Relaxed structures from a DFT study of interstitial Au in ZnInGaO4 (R3m)

They can include metastable forms and reference structures, such as a clean host or a free molecule. Learned potentials proposed many of the starting structures, and made any amorphous part.

A periodic cell (AuGa9In9O36Zn9, charge -1), relaxed in r2SCAN with forces of up to 0.22 eV/Å left:
64
Lattice="-4.966 -8.6013 0 4.966 -8.6013 0 -1.6553 -4.7785 8.5883" pbc="T T T"
Zn -0.156 -11.563 0.119
Zn 1.675 -8.438 0.104
Zn -1.501 -2.95 0.135
O -3.313 -9.567 0.548
O -1.651 -6.682 0.549
O -0.008 -15.285 0.551
O -1.755 -12.486 0.601
O 1.655 -12.511 0.608
O -0.071 -9.508 0.583
O 3.382 -9.509 0.607
O 1.661 -6.59 0.594
O 0.1 -3.879 0.6
O 3.339 -11.481 2.441
O 0.025 -17.183 2.544
Ga 0.005 -15.291 2.526
O 1.652 -14.362 2.548
Ga 1.663 -12.444 2.529
O -3.309 -11.457 2.544
O -0.018 -11.479 2.45
Ga -3.313 -9.559 2.518
Ga -0.017 -9.545 2.493
Ga 3.335 -9.549 2.531
O -1.678 -8.586 2.536
O 1.658 -8.582 2.469
Ga -1.653 -6.682 2.517
Ga 1.659 -6.659 2.547
O -0.005 -5.737 2.532
O -1.636 -14.346 2.558
Ga -1.682 -12.442 2.554
Ga 0.03 -3.837 2.566
O -1.662 -18.19 4.445
O 1.676 -12.396 4.441
O 0.011 -9.57 4.413
O -3.321 -15.283 4.469
O 0 -15.291 4.507
O -4.971 -12.42 4.493
O -1.659 -12.419 4.475
O -3.313 -9.576 4.467
O -1.634 -6.672 4.461
In -0.001 -17.251 5.499
In -1.689 -14.318 5.53
In 1.7 -14.308 5.501
In 0.004 -11.414 5.491
In -1.613 -8.622 5.46
In 1.607 -8.629 5.476
In -3.304 -11.459 5.553
In 3.304 -11.466 5.564
In -0.004 -5.742 5.555
O -1.891 -16.395 6.62
O -3.328 -13.365 6.6
O 0.029 -13.122 6.616
O -4.971 -10.525 6.601
O -1.647 -10.505 6.584
O 1.652 -10.508 6.587
O -3.069 -7.756 6.624
O 0 -7.655 6.579
O -1.645 -4.764 6.605
Au 0.001 -15.322 7.444
Zn -1.662 -10.516 8.534
Zn 1.665 -10.52 8.531
Zn -0.003 -7.638 8.526
Zn -6.599 -13.363 8.561
Zn -3.346 -13.357 8.556
Zn -4.97 -10.538 8.558

A periodic cell (AuGa9In9O36Zn9, atomic moments summing to 0.8 μB), relaxed in r2SCAN with forces of up to 0.15 eV/Å left:
64
Lattice="-4.966 -8.6013 0 4.966 -8.6013 0 -1.6553 -4.7785 8.5883" pbc="T T T"
Zn -0.159 -11.566 0.138
Zn 1.67 -8.429 0.121
Zn -1.497 -2.952 0.146
O -3.315 -9.564 0.548
O -1.653 -6.681 0.548
O -0.007 -15.285 0.553
O -1.758 -12.487 0.603
O 1.654 -12.505 0.593
O -0.064 -9.515 0.576
O 3.376 -9.512 0.591
O 1.659 -6.584 0.597
O 0.1 -3.879 0.602
O -0.015 -11.478 2.449
O 3.336 -11.48 2.44
O 0.02 -17.186 2.546
Ga 0.005 -15.292 2.524
Ga 1.662 -12.44 2.526
O -3.309 -11.457 2.55
Ga -3.309 -9.559 2.515
Ga 3.33 -9.55 2.525
Ga -0.014 -9.547 2.5
O -1.67 -8.591 2.532
O 1.658 -8.583 2.461
Ga -1.652 -6.686 2.515
Ga 1.656 -6.66 2.549
O -0.006 -5.738 2.54
O 1.652 -14.357 2.551
O -1.636 -14.346 2.57
Ga -1.682 -12.439 2.555
Ga 0.03 -3.838 2.568
O -1.671 -18.186 4.443
O 1.671 -12.391 4.443
O 0.014 -9.569 4.423
O -3.321 -15.295 4.472
O 0.001 -15.293 4.515
O -4.972 -12.42 4.495
O -1.652 -12.413 4.476
O -3.305 -9.572 4.466
O -1.634 -6.683 4.463
In 0 -17.257 5.47
In -1.695 -14.313 5.496
In 1.704 -14.306 5.472
In -3.304 -11.46 5.55
In 0.002 -11.422 5.503
In -1.618 -8.621 5.472
In 1.615 -8.626 5.491
In 3.307 -11.464 5.562
In -0.001 -5.74 5.551
O -1.849 -16.374 6.623
O -3.317 -13.372 6.596
O 0.028 -13.163 6.618
O -4.97 -10.512 6.596
O -1.649 -10.504 6.587
O 1.651 -10.508 6.588
O -3.109 -7.739 6.622
O -0.001 -7.654 6.583
O -1.654 -4.769 6.596
Au 0 -15.316 7.456
Zn -1.664 -10.514 8.537
Zn 1.664 -10.52 8.536
Zn -0.004 -7.637 8.532
Zn -6.598 -13.362 8.554
Zn -3.344 -13.359 8.553
Zn -4.97 -10.54 8.554

A periodic cell (AuGa9In9O36Zn9, net moment 1 μB), relaxed in HSE06 with forces of up to 0.24 eV/Å left:
64
Lattice="-4.966 -8.6013 0 4.966 -8.6013 0 -1.6553 -4.7785 8.5883" pbc="T T T"
Zn 1.587 -8.457 0.269
Zn -1.547 -2.993 0.264
O 0.051 -15.291 0.539
O -3.33 -9.543 0.538
O -1.646 -6.665 0.528
O 1.63 -12.459 0.574
O -1.627 -12.401 0.555
O -0.018 -9.566 0.584
O 1.681 -6.576 0.618
O 0.123 -3.864 0.616
O 3.374 -9.501 0.661
O 3.345 -11.477 2.447
Ga -1.588 -6.72 2.443
Ga 0.002 -15.299 2.465
O -1.622 -14.313 2.501
Ga -1.638 -12.406 2.519
Ga 1.642 -12.359 2.472
O -3.278 -11.449 2.537
O -0.005 -11.444 2.505
Ga -3.304 -9.549 2.509
O -1.654 -8.606 2.455
O 1.647 -8.569 2.489
O 0.01 -5.732 2.54
O 0.027 -17.188 2.573
O 1.712 -14.313 2.635
Ga -0.013 -9.553 2.552
Ga 3.335 -9.535 2.569
Ga 1.677 -6.638 2.568
Ga 0.059 -3.832 2.569
O -0.01 -15.281 4.421
O 1.644 -12.267 4.418
O -1.541 -6.8 4.424
O -1.681 -18.177 4.469
O -3.302 -15.287 4.483
O -4.971 -12.422 4.479
O -1.636 -12.424 4.469
O -3.283 -9.548 4.464
O 0.008 -9.545 4.482
In 1.816 -14.246 4.917
In -0.005 -17.24 5.464
In -1.693 -14.315 5.521
In -3.301 -11.467 5.529
In 3.318 -11.453 5.591
In -0.015 -11.433 5.57
In -1.637 -8.632 5.584
In 1.644 -8.603 5.561
In 0.02 -5.736 5.572
O -1.69 -4.798 6.497
O -1.677 -16.27 6.565
O -3.341 -13.37 6.598
O -4.972 -10.526 6.564
O -1.662 -10.52 6.597
O 1.655 -10.509 6.618
O 0.003 -7.641 6.61
O -0.325 -13.149 6.805
O -3.293 -8.075 6.815
Au 0.712 -14.892 7.065
Zn -1.656 -16.232 8.547
Zn -4.939 -10.501 8.501
Zn -1.629 -10.501 8.544
Zn -1.651 -4.782 8.491
Zn -3.279 -19.079 8.584
Zn -4.923 -16.229 8.573
Zn -3.31 -13.386 8.564

A periodic cell (AuGa9In9O36Zn9, charge -1), relaxed in HSE06:
64
Lattice="-4.966 -8.6013 0 4.966 -8.6013 0 -1.6553 -4.7785 8.5883" pbc="T T T"
Zn -0.147 -11.557 0.121
Zn 1.669 -8.442 0.105
Zn -1.503 -2.946 0.138
O -0.004 -15.288 0.552
O -1.744 -12.482 0.599
O 1.655 -12.506 0.625
O -3.31 -9.566 0.551
O -0.067 -9.51 0.6
O 3.378 -9.509 0.622
O -1.651 -6.686 0.552
O 1.662 -6.596 0.594
O 0.097 -3.877 0.597
O 3.342 -11.483 2.45
Ga 0.006 -15.293 2.524
Ga -1.682 -12.44 2.549
Ga 1.664 -12.446 2.535
O -3.31 -11.457 2.538
O -0.02 -11.478 2.472
Ga -3.312 -9.558 2.519
Ga 3.335 -9.55 2.535
Ga -0.018 -9.544 2.498
O 1.657 -8.58 2.486
Ga -1.655 -6.684 2.519
Ga 1.657 -6.659 2.545
O -0.007 -5.737 2.528
O 0.028 -17.183 2.554
O 1.653 -14.366 2.556
O -1.637 -14.345 2.553
O -1.68 -8.586 2.553
Ga 0.029 -3.837 2.561
O -1.656 -18.19 4.444
O 1.682 -12.404 4.443
O 0.005 -9.565 4.42
O -3.321 -15.272 4.464
O -0.004 -15.289 4.505
O -4.969 -12.422 4.487
O -1.671 -12.423 4.468
O -3.32 -9.582 4.467
O -1.635 -6.664 4.462
In -0.001 -17.25 5.497
In -1.691 -14.316 5.524
In 1.697 -14.311 5.502
In -3.309 -11.463 5.549
In 0 -11.42 5.49
In -1.619 -8.62 5.47
In 1.609 -8.626 5.477
In -0.003 -5.736 5.55
In 3.311 -11.468 5.556
O -1.878 -16.387 6.614
O -3.328 -13.366 6.593
O 0.029 -13.133 6.611
O -4.97 -10.526 6.595
O -1.654 -10.511 6.575
O 1.659 -10.514 6.572
O -3.082 -7.75 6.622
O 0.001 -7.646 6.57
O -1.643 -4.763 6.597
Au 0 -15.318 7.419
Zn -1.662 -10.517 8.529
Zn 1.668 -10.521 8.524
Zn -0.001 -7.638 8.522
Zn -6.604 -13.369 8.561
Zn -3.334 -13.365 8.556
Zn -4.966 -10.529 8.56

A periodic cell (AuGa9In9O36Zn9, net moment 1 μB), relaxed in HSE06:
64
Lattice="-4.966 -8.6013 0 4.966 -8.6013 0 -1.6553 -4.7785 8.5883" pbc="T T T"
Zn -0.151 -11.56 0.143
Zn 1.667 -8.434 0.127
Zn -1.499 -2.95 0.151
O -3.313 -9.563 0.55
O -0.002 -15.289 0.553
O -1.747 -12.484 0.6
O 1.655 -12.496 0.606
O -0.056 -9.52 0.586
O 3.37 -9.517 0.603
O -1.654 -6.685 0.55
O 1.662 -6.59 0.596
O 0.096 -3.877 0.601
Ga 0.006 -15.293 2.52
Ga 1.662 -12.44 2.531
O -3.309 -11.456 2.546
O -0.018 -11.478 2.463
O 3.338 -11.482 2.45
Ga -3.308 -9.557 2.514
Ga 3.329 -9.551 2.53
Ga -0.015 -9.546 2.504
O -1.671 -8.59 2.539
O 1.657 -8.582 2.473
Ga -1.653 -6.689 2.515
Ga 1.654 -6.661 2.547
O -0.007 -5.738 2.538
O 0.022 -17.186 2.558
O 1.652 -14.36 2.561
O -1.636 -14.346 2.57
Ga -1.683 -12.438 2.551
Ga 0.03 -3.838 2.566
O -1.668 -18.185 4.446
O 1.673 -12.397 4.445
O 0.009 -9.565 4.429
O -3.323 -15.289 4.47
O -0.001 -15.291 4.518
O -4.969 -12.421 4.493
O -1.659 -12.414 4.473
O -3.306 -9.575 4.467
O -1.634 -6.68 4.464
In 0 -17.258 5.459
In -1.699 -14.311 5.484
In 1.706 -14.307 5.465
In -3.308 -11.462 5.549
In 0.001 -11.425 5.505
In -1.622 -8.618 5.484
In 1.615 -8.623 5.496
In -0.002 -5.737 5.55
In 3.31 -11.466 5.556
O -1.832 -16.364 6.615
O -3.316 -13.373 6.587
O 0.028 -13.18 6.612
O -4.97 -10.51 6.587
O -1.653 -10.509 6.579
O 1.656 -10.512 6.578
O -3.128 -7.729 6.617
O -0.001 -7.647 6.576
O -1.655 -4.769 6.589
Au -0.003 -15.312 7.431
Zn -1.665 -10.516 8.536
Zn 1.669 -10.522 8.532
Zn -0.003 -7.636 8.53
Zn -6.604 -13.369 8.555
Zn -3.333 -13.366 8.554
Zn -4.967 -10.53 8.554

A periodic cell (AuGa9In9O36Zn9, net moment 1 μB), relaxed in DD-RSH-CAM with forces of up to 0.14 eV/Å left:
64
Lattice="-4.966 -8.6013 0 4.966 -8.6013 0 -1.6553 -4.7785 8.5883" pbc="T T T"
Zn 1.665 -8.437 0.138
Zn -0.147 -11.557 0.154
Zn -1.502 -2.948 0.161
O -0.002 -15.289 0.563
O -1.741 -12.481 0.61
O 1.655 -12.489 0.614
O -3.312 -9.561 0.559
O -0.049 -9.524 0.599
O 3.364 -9.52 0.611
O -1.654 -6.686 0.56
O 1.663 -6.595 0.607
O 0.092 -3.874 0.609
Ga 0.006 -15.293 2.524
Ga 1.661 -12.439 2.532
O -3.31 -11.457 2.544
O -0.019 -11.478 2.466
O 3.339 -11.482 2.451
Ga -3.307 -9.557 2.518
Ga 3.327 -9.552 2.531
Ga -0.015 -9.546 2.513
O -1.671 -8.591 2.537
O 1.656 -8.581 2.474
Ga -1.652 -6.69 2.519
O -0.007 -5.738 2.537
O 0.021 -17.187 2.557
O 1.652 -14.36 2.559
O -1.637 -14.346 2.571
Ga -1.683 -12.437 2.554
Ga 1.653 -6.661 2.55
Ga 0.03 -3.838 2.567
O -1.669 -18.185 4.442
O 1.673 -12.397 4.443
O 0.009 -9.564 4.435
O -3.326 -15.289 4.468
O -0.001 -15.292 4.52
O -4.968 -12.421 4.49
O -1.661 -12.412 4.47
O -3.305 -9.576 4.466
O -1.633 -6.681 4.463
In 0 -17.264 5.44
In 1.71 -14.304 5.447
In -1.704 -14.308 5.463
In -3.308 -11.462 5.543
In 3.31 -11.466 5.548
In 0.001 -11.427 5.508
In -1.624 -8.617 5.49
In 1.617 -8.622 5.501
In -0.003 -5.737 5.543
O -1.817 -16.355 6.599
O -3.314 -13.375 6.574
O 0.026 -13.197 6.597
O -4.971 -10.509 6.574
O -1.655 -10.511 6.574
O 1.658 -10.514 6.571
O -3.144 -7.722 6.602
O 0 -7.644 6.571
O -1.656 -4.769 6.576
Au -0.005 -15.309 7.43
Zn -1.661 -10.515 8.544
Zn 1.667 -10.52 8.538
Zn -0.002 -7.639 8.538
Zn -6.607 -13.37 8.558
Zn -3.326 -13.369 8.558
Zn -4.966 -10.526 8.557

A periodic cell (AuGa9In9O36Zn9, charge -1), relaxed in DD-RSH-CAM with forces of up to 0.12 eV/Å left:
64
Lattice="-4.966 -8.6013 0 4.966 -8.6013 0 -1.6553 -4.7785 8.5883" pbc="T T T"
Zn -0.144 -11.554 0.131
Zn 1.667 -8.444 0.115
Zn -1.506 -2.945 0.147
O -0.002 -15.288 0.563
O -1.739 -12.479 0.608
O 1.655 -12.502 0.632
O -3.309 -9.564 0.561
O -0.061 -9.515 0.616
O 3.374 -9.511 0.63
O -1.651 -6.687 0.562
O 1.663 -6.6 0.604
O 0.093 -3.874 0.605
O 3.342 -11.483 2.45
Ga 0.006 -15.293 2.529
Ga 1.664 -12.445 2.535
O -3.311 -11.457 2.536
O -0.021 -11.479 2.475
Ga -3.311 -9.558 2.523
Ga 3.334 -9.55 2.535
Ga -0.018 -9.544 2.51
O 1.656 -8.579 2.488
Ga -1.654 -6.686 2.523
Ga 1.655 -6.66 2.547
O -0.007 -5.736 2.527
O 0.028 -17.184 2.553
O 1.653 -14.367 2.554
O -1.638 -14.345 2.553
Ga -1.683 -12.439 2.551
O -1.679 -8.586 2.553
Ga 0.028 -3.837 2.562
O -1.658 -18.192 4.44
O 1.682 -12.403 4.439
O 0.005 -9.564 4.429
O -3.326 -15.272 4.461
O -0.004 -15.29 4.508
O -4.968 -12.422 4.483
O -1.673 -12.42 4.465
O -3.318 -9.583 4.466
O -1.632 -6.666 4.461
In -0.002 -17.258 5.474
In -1.699 -14.312 5.5
In 1.704 -14.307 5.482
In -3.31 -11.463 5.543
In 3.311 -11.468 5.547
In 0.001 -11.423 5.495
In -1.622 -8.618 5.479
In 1.612 -8.624 5.484
In -0.004 -5.735 5.543
O -1.859 -16.376 6.598
O -3.327 -13.367 6.581
O 0.029 -13.154 6.596
O -4.971 -10.525 6.583
O -1.656 -10.514 6.569
O 1.662 -10.516 6.566
O -3.102 -7.74 6.606
O 0.002 -7.643 6.565
O -1.643 -4.762 6.585
Au -0.001 -15.315 7.417
Zn -1.66 -10.516 8.537
Zn 1.666 -10.52 8.531
Zn 0 -7.64 8.53
Zn -6.606 -13.371 8.564
Zn -3.327 -13.368 8.56
Zn -4.966 -10.526 8.562

A periodic cell (AuGa9In9O36Zn9, net moment 1 μB), relaxed in DD-RSH-CAM with forces of up to 0.21 eV/Å left:
64
Lattice="-4.966 -8.6013 0 4.966 -8.6013 0 -1.6553 -4.7785 8.5883" pbc="T T T"
Zn -1.626 -14.304 0
Zn 1.581 -8.465 0.275
Zn -1.557 -2.994 0.27
O -3.33 -9.544 0.549
O -1.644 -6.669 0.533
O 0.048 -15.289 0.551
O 1.628 -12.456 0.58
O -1.631 -12.407 0.567
O -0.022 -9.566 0.595
O 1.68 -6.583 0.629
O 0.113 -3.864 0.629
O 3.367 -9.506 0.67
O 3.341 -11.477 2.45
Ga -1.586 -6.722 2.441
Ga 0.002 -15.3 2.469
O -1.623 -14.316 2.508
Ga -1.64 -12.408 2.524
Ga 1.64 -12.358 2.471
O -3.279 -11.449 2.531
O -0.007 -11.445 2.502
Ga -3.305 -9.55 2.513
O -1.655 -8.606 2.459
O 1.645 -8.57 2.489
O 0.012 -5.735 2.54
O 0.025 -17.188 2.567
O 1.715 -14.312 2.629
Ga -0.016 -9.555 2.555
Ga 3.335 -9.534 2.571
Ga 1.676 -6.641 2.573
Ga 0.057 -3.833 2.573
O -0.005 -15.281 4.417
O 1.642 -12.259 4.413
O -1.532 -6.805 4.417
O -1.675 -18.173 4.471
O -3.302 -15.287 4.486
O -4.967 -12.42 4.477
O -1.637 -12.422 4.47
O -3.286 -9.548 4.465
O 0.009 -9.545 4.482
In 1.826 -14.24 4.882
In -0.003 -17.24 5.466
In -1.693 -14.313 5.514
In -3.3 -11.465 5.524
In 3.319 -11.453 5.582
In -0.013 -11.43 5.568
In -1.633 -8.631 5.577
In 1.647 -8.602 5.557
In 0.019 -5.736 5.568
O -1.686 -4.795 6.486
O -1.67 -16.263 6.557
O -3.339 -13.368 6.585
O -4.968 -10.526 6.556
O -1.659 -10.518 6.591
O 1.658 -10.507 6.607
O 0.006 -7.642 6.604
O -0.318 -13.154 6.795
O -3.29 -8.062 6.805
Au 0.721 -14.886 7.067
Zn -4.943 -10.504 8.506
Zn -1.653 -4.781 8.5
Zn -4.928 -16.232 8.582
Zn -1.665 -16.234 8.554
Zn -3.313 -13.389 8.565
Zn -1.628 -10.501 8.55
